Crystal	Space group	experiment	Functional	Remark	Result
Mg2TiHg	P4/mmm	-	PBEsol+SOC	-	mean density of states in a window of roughly ±0.2 eV centred on E_F 0.902 states/eV per atom; average v_F 3.125 10⁵ m/s
monoclinic TaGe₂	No. 12	TaGe2 (P6222): volume = 15.79 Å³/atom (diffraction)	CHGNet 0.3.0 (machine-learned potential)	doubtful: it relaxed to a cell whose proportions differ from the given one's by over 8%	volume per atom 18.1 Å³ per atom